DFT results

We ran PET-OMat-S+D3(BJ) (machine-learned potential) on Na4BaSb2 (R-3m) and found that its elastic constant C44 is 13.32 GPa, its Poisson's ratio (Hill average) is 0.231, its longitudinal speed of sound in a polycrystal is 3.545 km/s, its transverse speed of sound in a polycrystal is 2.097 km/s and its elastic Debye temperature is 221.9 K.
When ordered In0.8Ga0.2P0.8As0.2 (I-4m2) is calculated with PET-OMat-S (machine-learned potential), the elastic constant C44 is 42.49 GPa, the Poisson's ratio (Hill average) is 0.266, the Vickers hardness (empirical estimate) is 4.896 GPa, the longitudinal speed of sound in a polycrystal is 4.665 km/s, the transverse speed of sound in a polycrystal is 2.634 km/s and the elastic Debye temperature is 295.0 K.
We ran MACE-MPA-0 (machine-learned potential) on NbTi2SiC4 (P3m1) and found that its elastic constant C44 is 46.56 GPa, its Poisson's ratio (Hill average) is 0.345, its longitudinal speed of sound in a polycrystal is 7.247 km/s, its transverse speed of sound in a polycrystal is 3.523 km/s and its elastic Debye temperature is 504.8 K.
When MgPdO3 (R-3) is calculated with PET-OMat-S (machine-learned potential), the elastic constant C44 is 77.51 GPa, the Poisson's ratio (Hill average) is 0.294, the longitudinal speed of sound in a polycrystal is 6.762 km/s, the transverse speed of sound in a polycrystal is 3.655 km/s and the elastic Debye temperature is 548.6 K.
When ZrTa2W3 (P4/mmm) is calculated with SevenNet-0 (machine-learned potential), the elastic constant C44 is 32.95 GPa, the Poisson's ratio (Hill average) is 0.427, the longitudinal speed of sound in a polycrystal is 4.123 km/s, the transverse speed of sound in a polycrystal is 1.472 km/s and the elastic Debye temperature is 191.1 K.
When KPbSb (P4/nmm) is calculated with PET-OMAD-S (machine-learned potential), the elastic constant C44 is 4.61 GPa and the Poisson's ratio (Hill average) is 0.407.
When In3As2Sb (I-4m2) is calculated with DFT-PBEsol, the elastic constant C44 is 30.74 GPa, the Poisson's ratio (Hill average) is 0.298, the Vickers hardness (empirical estimate) is 3.579 GPa, the longitudinal speed of sound in a polycrystal is 3.827 km/s, the transverse speed of sound in a polycrystal is 2.052 km/s and the elastic Debye temperature is 218.9 K.
When Cd2SbI (I-42d) is calculated with DFT-PBEsol, the elastic constant C44 is 11.88 GPa, the highest zone-centre vibration of the computed cell is 196.6 cm⁻¹, the Poisson's ratio (Hill average) is 0.360, the longitudinal speed of sound in a polycrystal is 2.720 km/s, the transverse speed of sound in a polycrystal is 1.271 km/s and the elastic Debye temperature is 128.3 K.
We ran PET-OMat-S (machine-learned potential) on Co2Ni4AlGe5 (I4/mmm) and found that its elastic constant C44 is 12.04 GPa, its Poisson's ratio (Hill average) is 0.443, its longitudinal speed of sound in a polycrystal is 4.353 km/s, its transverse speed of sound in a polycrystal is 1.395 km/s and its elastic Debye temperature is 203.1 K.
When In6P2AsSb3 (P3m1) is calculated with DFT-PBEsol, the elastic constant C44 is 19.10 GPa, the Poisson's ratio (Hill average) is 0.297, the Vickers hardness (empirical estimate) is 3.551 GPa, the longitudinal speed of sound in a polycrystal is 3.872 km/s, the transverse speed of sound in a polycrystal is 2.080 km/s and the elastic Debye temperature is 221.8 K.
When K2MgGeSe4 (I-42m) is calculated with SevenNet-0 (machine-learned potential), the elastic constant C44 is 4.50 GPa, the Poisson's ratio (Hill average) is 0.322, the longitudinal speed of sound in a polycrystal is 2.740 km/s, the transverse speed of sound in a polycrystal is 1.403 km/s and the elastic Debye temperature is 153.4 K.
We ran DFT-PBEsol on RbGaIn2Cl6 (R3) and found that its elastic constant C44 is 4.50 GPa.
When SnSb2S2Te2 (R3m) is calculated with rVV10, the elastic constant C44 is 23.25 GPa and the Poisson's ratio (Hill average) is 0.273.
When Sr2AuP (Fm-3m) is calculated with DFT-r2SCAN, the elastic constant C44 is 20.81 GPa, the Poisson's ratio (Hill average) is 0.254, the longitudinal speed of sound in a polycrystal is 3.735 km/s, the transverse speed of sound in a polycrystal is 2.145 km/s and the elastic Debye temperature is 237.7 K.
We ran SevenNet-0 (machine-learned potential) on Ti2IrB2 (P4/mbm) (remark: doubtful: it relaxed to a cell whose proportions differ from the given one's by over 8%) and found that its elastic constant C44 is 134.1 GPa, its Poisson's ratio (Hill average) is 0.347, its longitudinal speed of sound in a polycrystal is 6.421 km/s, its transverse speed of sound in a polycrystal is 3.111 km/s and its elastic Debye temperature is 464.7 K.
When Na3ClBr2 (P-3m1) is calculated with MACE-MPA-0 (machine-learned potential), the elastic constant C44 is 14.07 GPa, the Poisson's ratio (Hill average) is 0.243, the longitudinal speed of sound in a polycrystal is 3.637 km/s, the transverse speed of sound in a polycrystal is 2.118 km/s and the elastic Debye temperature is 235.7 K.
When CuAu-type copper indium ditelluride is calculated with DFT-PBEsol, the elastic constant C44 is 27.74 GPa, the Poisson's ratio (Hill average) is 0.325, the longitudinal speed of sound in a polycrystal is 3.585 km/s, the transverse speed of sound in a polycrystal is 1.827 km/s and the elastic Debye temperature is 196.9 K. Experimentally, CuInTe2 (I-42d) has a longitudinal speed of sound of 3.516 km/s (polycrystal, 295 K, ultrasonic pulse-echo), a transverse speed of sound of 1.853 km/s (polycrystal, 295 K, ultrasonic pulse-echo) and a Debye temperature of 195 K (calorimetric, specific heat). Experimentally, CuInTe2 (I-42d) has a Poisson's ratio of 0.313.
When ordered Hg0.5Zn0.5Se0.5Te0.5 (R3m) is calculated with SevenNet-l3i5+D3(BJ) (machine-learned potential), the elastic constant C44 is 11.45 GPa, the Poisson's ratio (Hill average) is 0.370, the longitudinal speed of sound in a polycrystal is 3.152 km/s, the transverse speed of sound in a polycrystal is 1.432 km/s and the elastic Debye temperature is 156.8 K.
We ran PET-MAD-S 1.6 (machine-learned potential) on ordered Sr0.5Ca1.5Ag3Ge (R3m) and found that its elastic constant C44 is 20.09 GPa, its Poisson's ratio (Hill average) is 0.318, its longitudinal speed of sound in a polycrystal is 3.833 km/s, its transverse speed of sound in a polycrystal is 1.981 km/s and its elastic Debye temperature is 235.7 K.
When MgHgSi2P4 (I-4) is calculated with PET-OMAD-S (machine-learned potential), the elastic constant C44 is 46.09 GPa, the Poisson's ratio (Hill average) is 0.310, the longitudinal speed of sound in a polycrystal is 5.562 km/s, the transverse speed of sound in a polycrystal is 2.919 km/s and the elastic Debye temperature is 353.6 K.
We ran PET-OMat-S (machine-learned potential) on RhPdCu6 (P4/mmm) and found that its elastic constant C44 is 84.08 GPa and its Poisson's ratio (Hill average) is 0.356.
We ran SevenNet-0 (machine-learned potential) on TaRu3Co2 (P-6m2) and found that its elastic constant C44 is 38.81 GPa, its Poisson's ratio (Hill average) is 0.423, its longitudinal speed of sound in a polycrystal is 4.516 km/s, its transverse speed of sound in a polycrystal is 1.652 km/s and its elastic Debye temperature is 231.5 K.
We ran PET-OMat-S (machine-learned potential) on Ru2HfGe2 (I4/mmm) and found that its elastic constant C44 is 30.81 GPa, its Poisson's ratio (Hill average) is 0.392, its longitudinal speed of sound in a polycrystal is 4.708 km/s, its transverse speed of sound in a polycrystal is 1.985 km/s and its elastic Debye temperature is 261.1 K.
We ran PET-OMat-S+D3(BJ) (machine-learned potential) on CdGa4P4Se (R3m) and found that its elastic constant C44 is 6.95 GPa and its Poisson's ratio (Hill average) is 0.366.